Computed values

Formula & Symmetry & Case & Theory & Remark & Result & experiment \\
\hline
hexagonal molybdenum phosphide & No. 187 & ε_[11$\bar{2}$0] = +1.6%, uniaxial & PBE & - & density of states within about 0.2 eV of the Fermi level 0.422 states/eV per atom; mean Fermi velocity 5.844 10⁵ m/s; energy relative to the unstrained cell 3.003 meV/atom; uniaxial stress, positive in tension 4.138 GPa & - \\
trigonal InGaPSb & No. 156 & - & r²SCANh & - & theoretical band gap 0.8 eV & - \\
hexagonal boron nitride & No. 187 & -0.8% (0001) biaxial strain & rev-vdW-DF2 & - & volume 9 Å³ per atom & unstrained BN (F-43m): volume 5.91 Å³/atom (diffraction) \\
Sn2TiGeS4Se4 & C2 & - & PBEsol & - & mean electron mass 0.80 electron masses & - \\
tetragonal SrCaPb$_2$S$_6$ & No. 121 & - & PBEsol & - & density 4.569 g/cm³; mean distance to the nearest neighbour 2.564 Å; lattice constant a 6.889 Å; lattice constant c 11.25 Å; mean distance from the S site to its 2 nearest neighbours 2.572 Å & - \\
orthorhombic ScSbSeTe$_2$ & No. 44 & - & PET-OMat-S (machine-learned potential) & - & volume 29 Å³ per atom & - \\
tetragonal KMgSb & No. 129 & -4.5% (110) biaxial strain, out-of-plane dimension fixed & PBEsol & - & theoretical smallest direct gap 1.297 eV & - \\
tetragonal MnFe & No. 123 & ε_[001] = +1.6%, uniaxial & PBE & doubtful & density of states within about 0.2 eV of the Fermi level 1.564 states/eV per atom; mean Fermi velocity 3.118 10⁵ m/s; energy relative to the unstrained cell 2.256 meV/atom; uniaxial stress, positive in tension 4.422 GPa & - \\
trigonal Al$_2$GaP$_2$As & No. 156 & - & r²SCAN & doubtful: it includes the strain energy of another functional's geometry & energy of formation -0.6 eV per atom & - \\
cubic HfZr$_3$S$_8$ & No. 215 & - & PBEsol & - & lowest optical phonon at the zone centre (negative if imaginary) 23.42 cm⁻¹ & - \\
2H-CuAlO2 & P63/mmc & -3.6% biaxial strain in the (0001) plane, other dimensions held & PBE & - & energy relative to the unstrained cell 32.33 meV/atom; mean in-plane stress, positive in tension -15.23 GPa & - \\
PdNiSi & F-43m & - & PBEsol & - & density of states within about 0.2 eV of the Fermi level 0.589 states/eV per atom; mean Fermi velocity 6.844 10⁵ m/s; elastic constant C11 192.5 GPa; elastic constant C12 164.4 GPa; elastic constant C44 -7.15 GPa & - \\
rhombohedral Sr$_2$CaGa$_3$Ge$_3$H$_3$ & No. 146 & - & r²SCAN & - & volume 19 Å³ per atom & - \\
RuCuTi2 & P4/mmm & - & PBEsol & - & resistivity times mean free path, ρλ (mean over directions) 8.761 10⁻¹⁶ Ω m²; resistivity times mean free path, ρλ (in the basal plane) 9.292 10⁻¹⁶ Ω m²; resistivity times mean free path, ρλ (along c) 7.863 10⁻¹⁶ Ω m²; Poisson's ratio (Hill average) 0.338; longitudinal speed of sound in a polycrystal 5.915 km/s; transverse speed of sound in a polycrystal 2.928 km/s & - \\
tetragonal RbMnBi & No. 129 & - & HSE06 & - & theoretical smallest direct gap 1.065 eV; largest spin moment on one atom 4.420 μB & ordered moment 4.24 μB (powder, for Mn, 4.2 K, neutron diffraction) \\
orthorhombic K$_2$MnS$_2$ & No. 72 & ε_[100] = +1.6%, uniaxial & MACE-MPA-0+D3(BJ) (machine-learned potential) & - & energy relative to the unstrained cell 0.417 meV/atom; uniaxial stress, positive in tension 0.320 GPa & - \\
cubic lithia & No. 225 & +2.4% (001) biaxial strain & PBE & without LO-TO splitting & top optical phonon 519 cm⁻¹ & unstrained Li2O (antifluorite, Fm-3m): highest zone-centre phonon 520 cm⁻¹ (powder, Raman spectroscopy) \\
TiSnSe$_4$ & - & freestanding sheet & PBEsol & - & energy of formation -0.7 eV per atom & - \\
tetragonal Mg$_4$ZnSe$_5$ & No. 87 & - & HSE06@PBE & - & theoretical smallest direct gap 2.113 eV & - \\
cubic MnPtNi$_6$ & No. 225 & - & SevenNet-0 (machine-learned potential) & without LO-TO splitting & top optical phonon 276 cm⁻¹ & - \\
La2YScO6 & Amm2 & at 10 GPa & PET-MAD-S 1.6 (machine-learned potential) & - & volume 14 Å³ per atom & - \\
LaOBiS2 & P4/nmm & +1.5% uniaxial strain along [110] & PBE+D3(BJ) & without LO-TO splitting & top optical phonon 486 cm⁻¹ & - \\
monoclinic LuYTa$_2$O$_8$ & No. 3 & - & PBE & - & hole mass (harmonic mean over directions) 2.165 m_e & - \\
monoclinic GeSi$_2$N$_4$ & No. 6 & +1% (100) biaxial strain & RPBE & - & theoretical smallest direct gap 3.615 eV & - \\